tetragonal BaN2 (barium pernitride) in I4/mmm, tetragonal
functional: DFT (PBEsol)
lowest zone-center optical phonon frequency (negative if imaginary): 222.7 cm⁻¹

titanium dioxide(B)
functional: DFT (PBE)
unit-cell parameter a: 12.27 Å
unit cell dimension b: 3.755 Å
unit-cell edge length c: 6.625 Å
calculated density: 3.634 g/cm³
mean NN distance: 1.861 Å
β angle of the conventional unit cell: 107.0 degrees
measured: a = 12.179, b = 3.741, c = 6.525 Å (powder, diffraction, on the paper's own axes), density 3.73 g/cm³ (TiO2(B), monoclinic)

cubic niobium nitride
functional: DFT (PBE)
mean atomic volume: 10.7 Å3/atom
measured: volume 10.50 Å³/atom (diffraction)

monoclinic zirconium titanium vanadium nitride (ZrTiV2N4) in P2/m, monoclinic, +2.4% biaxial strain in the (001) plane, other dimensions held
functional: MACE-MPA-0 (machine-learned potential)
strain energy: 17.17 meV per atom
mean biaxial stress (tension positive): 10.98 GPa